| formula | symmetry | system | theory | remark | result | expt. |
|---|---|---|---|---|---|---|
| InAu2Ho2 | P4/mbm, #127 | (211)-oriented surface | r2SCAN | - | specific surface energy 1.14 J m-2 | - |
| Th31Ca | Pm-3m, #221 | - | r2SCAN | - | magnetization M 0.00 Bohr magnetons per atom | - |
| GdHCl2 | P21/m, #11 | (20-1)-oriented surface | r2SCAN+rVV10 | - | specific surface energy 0.21 J m-2 | - |
| GaZrY | I4/mmm, #139 | (001)-oriented surface | r2SCAN | - | electron work function 2.91 eV | - |
| Al3IrTi2 | P63/mmc, #194 | (10-10)-oriented surface | r2SCAN | - | electron work function 4.00 eV | - |
| BaSm2Te4 | Pnma | - | r2SCAN | - | volume per atom 37.3 Å³ per atom | volume 36.07 Å³/atom (diffraction) |
| MnMoZr | Imma, #74 | (211)-oriented surface | r2SCAN | - | specific surface energy 2.34 J m-2 | - |
| Ni2Te | P-3m1, #164 | - | r2SCAN+rVV10 | - | mass density 7.99 g/cm3; formation energy ΔEcp relative to the most competing phases 15 meV per atom; E_coh 4.23 eV atom⁻¹; total DOS at the Fermi energy 0.60 per eV per atom | - |
| Mo3W2Si3 | Ibam, #72 | - | r2SCAN | - | ΔEf -0.30 eV atom⁻¹ | - |
| LiNiBO3 | P-6 | (10-11) surface | r2SCAN+U | may be polar | specific surface energy 0.98 J m-2 | - |
| SnCdCu2Te3Se | Cm, #8 | - | HSE06 | - | valence band complexity factor Nv*K* from HSE06 0.9; hole mass mh along the lowest-mass direction with the HSE06 hybrid functional 0.35 m_0; HSE06 hole effective mass along the heaviest direction 0.91 m_0; smallest HSE06 direct gap between the top two valence bands near the band edge 0.05 eV; assured valence-band Fermi surface complexity factor Nv*K* from HSE06 0.9; assured valence-band density of states effective mass at the HSE06 level 0.44 m_0 | - |
| Rh3Ti | Pm-3m, #221 | (111)-oriented surface | r2SCAN | - | specific surface energy 2.34 J m-2 | - |
| Hf2AlSi2 | Immm | - | r2SCAN+rVV10 | - | modulus of rigidity 90 GPa; E 226 GPa | - |
| HfPt31S32 | Imm2, #44 | (010)-oriented surface | r2SCAN | - | specific surface energy 1.04 J m-2 | - |
| Li2B | P-3m1, #164 | - | r2SCAN | - | modulus of rigidity 22 GPa; E 52 GPa | - |
| AlHg2LiTe4 | Pmn21, #31 | - | HSE06 | - | calculated VBM–CBM gap 1.59 eV | - |
| MoZnO2 | R-3m, #166 | - | r2SCAN+U | - | magnetization M 0.00 Bohr magnetons per atom | - |
| V3ZrC | Pnma, #62 | - | r2SCAN | - | surface energy γ of the lowest-energy face in its most stable termination at the carbon-rich limit 2.17 J m-2; work function of the most stable termination of the lowest-energy surface in the C-rich limit 3.62 eV | - |
| rock-salt ZrB | Fm-3m, #225 | (110)-oriented surface | the study of adsorption in HSE06 (starting from r2SCAN's structures) | - | E_ads(H) from HSE06 -1.251 eV | - |
| InZn2AgTe4 | I-4, #82 | - | the study of doping limits (r2SCAN+rVV10, against HSE06's band edges) | - | p-type Fermi level limit above Ev 0.25 eV; E_CBM − E_pin for n-type doping 0.333 eV | - |
| GaMg2Li | Fm-3m, #225 | (110)-oriented surface | RPBE | - | RPBE adsorption energy of H -0.29 eV | - |
| ZnMnCr4S8 | F-43m | - | r2SCAN | - | modulus of rigidity 42 GPa; E 109 GPa | - |
| La | P63/mmc, #194 | (0001)-oriented surface | r2SCAN | - | specific surface energy 0.75 J m-2 | - |
| La3CSb | P63/mmc | - | r2SCAN | - | magnetization M 0.21 Bohr magnetons per atom | - |